InP (space group R-3m, No. 166)
functional: PET-MAD-S 1.6+D3(BJ) (machine-learned potential)
Hill-averaged shear modulus GH: 28.90 GPa
VRH Young's modulus: 75.13 GPa
C11: 102.6 GPa
C12: 44.98 GPa
C13: 31.99 GPa
C33: 142.9 GPa
lab value: InP (F-43m): shear modulus 33 GPa, Young's modulus 89 GPa

ordered InSe0.75S0.25 (space group P3m1, No. 156)
functional: PET-MAD-S 1.6+D3(BJ) (machine-learned potential)
Hill-averaged shear modulus GH: 15.99 GPa
VRH Young's modulus: 40.83 GPa
C11: 72.18 GPa
C12: 26.25 GPa
C13: 13.35 GPa
C33: 39.98 GPa

LiCNi3 (space group Pm-3m, No. 221)
functional: MACE-MPA-0 (machine-learned potential)
Hill-averaged shear modulus GH: 65.39 GPa
VRH Young's modulus: 173.6 GPa
C11: 318.9 GPa
C12: 91.50 GPa
C44: 44.37 GPa
Poisson's ratio (Voigt–Reuss–Hill average): 0.327

CoPt3Ge4 (space group Pm)
functional: MACE-MPA-0 (machine-learned potential)
Hill-averaged shear modulus GH: 53.64 GPa
VRH Young's modulus: 143.8 GPa

ordered CuAl0.5Ga0.5O2 (space group P-3m1, No. 164)
functional: LDA
Hill-averaged shear modulus GH: 75.12 GPa
VRH Young's modulus: 198.5 GPa
C11: 283.1 GPa
C12: 87.53 GPa
C13: 109.5 GPa

HgZn5Se2Te4 (space group P3m1, No. 156)
functional: PET-OMat-S (machine-learned potential)
Hill-averaged shear modulus GH: 20.05 GPa
VRH Young's modulus: 52.15 GPa
C11: 71.42 GPa
C12: 33.45 GPa
C13: 23.87 GPa
C33: 87.41 GPa

PbSi2Ge3 (space group C222)
functional: MACE-MPA-0 (machine-learned potential)
Hill-averaged shear modulus GH: 23.10 GPa
VRH Young's modulus: 60.61 GPa
maximum zone-centre vibrational frequency of the computational cell: 294.9 cm^-1
total energy with respect to the I-4m2-ordered phase: 12.78 meV atom⁻¹

YLuSi2O7 (space group C2, No. 5)
functional: SevenNet-0 (machine-learned potential)
Hill-averaged shear modulus GH: 59.72 GPa
VRH Young's modulus: 157.1 GPa
Poisson's ratio (Voigt–Reuss–Hill average): 0.315
polycrystalline P-wave velocity: 6.655 km/s
aggregate shear-wave velocity VS: 3.457 km/s
ΘD (elastic): 489.2 K

FeCo2Mn (space group C2/m, No. 12)
functional: PET-OMat-S (machine-learned potential)
Hill-averaged shear modulus GH: 80.77 GPa
VRH Young's modulus: 205.7 GPa
Poisson's ratio (Voigt–Reuss–Hill average): 0.274
polycrystalline P-wave velocity: 5.607 km/s
aggregate shear-wave velocity VS: 3.131 km/s
ΘD (elastic): 459.5 K

Ca3MnO4 (space group P4/mmm, No. 123)
functional: SevenNet-l3i5 (machine-learned potential)
remark: not the ground state
Hill-averaged shear modulus GH: 65.75 GPa
VRH Young's modulus: 164.8 GPa
C11: 201.5 GPa
C12: 70.02 GPa
C13: 67.37 GPa
C33: 191.1 GPa

wurtzite InN (space group P63mc)
functional: GGA-PBEsol
remark: doubtful
Hill-averaged shear modulus GH: 52.63 GPa
VRH Young's modulus: 139.9 GPa
C11: 213.0 GPa
C12: 109.7 GPa
C13: 89.37 GPa
C33: 223.3 GPa
lab value: C12 104 GPa (298 K); InN (P63mc): C11 225 GPa (film, grazing-incidence inelastic x-ray scattering), C13 108 GPa (film, grazing-incidence inelastic x-ray scattering), C33 265 GPa (film, grazing-incidence inelastic x-ray scattering)

InBAlAs3 (space group Cm, No. 8)
functional: PET-OMat-S (machine-learned potential)
Hill-averaged shear modulus GH: 41.78 GPa
VRH Young's modulus: 104.8 GPa
Poisson's ratio (Voigt–Reuss–Hill average): 0.254
Vickers hardness (empirical model): 6.309 GPa
polycrystalline P-wave velocity: 5.121 km/s
aggregate shear-wave velocity VS: 2.941 km/s

SnGe2TiO8 (space group Cmm2, No. 35)
functional: rigid-ion Morse (force field)
Hill-averaged shear modulus GH: 142.9 GPa
VRH Young's modulus: 359.9 GPa

HfTaGe2Si2 (space group C2, No. 5)
functional: MACE-MPA-0 (machine-learned potential)
Hill-averaged shear modulus GH: 105.8 GPa
VRH Young's modulus: 263.2 GPa

ordered Sc0.5Ga0.5N (space group P4/mmm, No. 123)
functional: PET-OMAD-S (machine-learned potential)
Hill-averaged shear modulus GH: 151.1 GPa
VRH Young's modulus: 368.4 GPa
C11: 462.0 GPa
C12: 57.30 GPa
C13: 140.9 GPa
C33: 363.8 GPa

AuAgZn2 (space group Fm-3m, No. 225)
functional: MACE-MPA-0 (machine-learned potential)
Hill-averaged shear modulus GH: 18.63 GPa
VRH Young's modulus: 52.69 GPa
C11: 107.5 GPa
C12: 100.1 GPa
C44: 45.76 GPa
Poisson's ratio (Voigt–Reuss–Hill average): 0.414

Nb4ZnPbC2 (space group P-6m2, No. 187)
functional: MACE-MPA-0 (machine-learned potential)
Hill-averaged shear modulus GH: 58.54 GPa
VRH Young's modulus: 153.9 GPa
C11: 242.3 GPa
C12: 108.8 GPa
C13: 91.27 GPa
C33: 188.1 GPa

ordered Cd0.5Zn0.5S (space group P3m1, No. 156), same cell size and shape as CdZnSe2
functional: GGA-PBEsol
Hill-averaged shear modulus GH: 22.83 GPa
VRH Young's modulus: 55.82 GPa
C11: 63.05 GPa
C12: 20.38 GPa
C13: 14.02 GPa

CuAu-ordered GaSb0.5As0.5 (space group P-4m2, No. 115)
functional: SevenNet-l3i5 (machine-learned potential)
Hill-averaged shear modulus GH: 23.36 GPa
VRH Young's modulus: 60.38 GPa
C11: 82.66 GPa
C12: 26.62 GPa
C13: 36.39 GPa
C33: 71.85 GPa

wurtzite Si0.5Ge0.5 (space group P63mc, No. 186)
functional: optB88-vdW
Hill-averaged shear modulus GH: 55.28 GPa
VRH Young's modulus: 131.7 GPa
energy relative to the P3m1 phase: 25.84 meV atom⁻¹

Pb2ZrTiO6 (space group P4/mmm)
functional: GGA-PBE
Hill-averaged shear modulus GH: 83.31 GPa
VRH Young's modulus: 213.7 GPa
energy relative to the R3m phase: 35.26 meV atom⁻¹
Poisson's ratio (Voigt–Reuss–Hill average): 0.282
polycrystalline P-wave velocity: 5.876 km/s
lab value: PbZr0.5Ti0.5O3 (alloy): shear modulus 30 GPa (ceramic, sample possibly porous)

Ti2HfCN2 (space group P3m1, No. 156)
functional: MACE-MPA-0 (machine-learned potential)
Hill-averaged shear modulus GH: 174.6 GPa
VRH Young's modulus: 432.1 GPa
C11: 505.0 GPa
C12: 158.2 GPa
C13: 165.9 GPa
C33: 480.8 GPa

GaSc4InN6 (space group C2/m)
functional: PET-OMAD-S (machine-learned potential)
Hill-averaged shear modulus GH: 121.1 GPa
VRH Young's modulus: 303.0 GPa
Poisson's ratio (Voigt–Reuss–Hill average): 0.251
polycrystalline P-wave velocity: 8.080 km/s
aggregate shear-wave velocity VS: 4.660 km/s
ΘD (elastic): 690.0 K

CdMnTe2 (space group Cm, No. 8)
functional: PET-OMat-S+D3(BJ) (machine-learned potential)
Hill-averaged shear modulus GH: 9.90 GPa
VRH Young's modulus: 27.53 GPa
Poisson's ratio (Voigt–Reuss–Hill average): 0.391
polycrystalline P-wave velocity: 3.197 km/s
aggregate shear-wave velocity VS: 1.354 km/s
ΘD (elastic): 142.8 K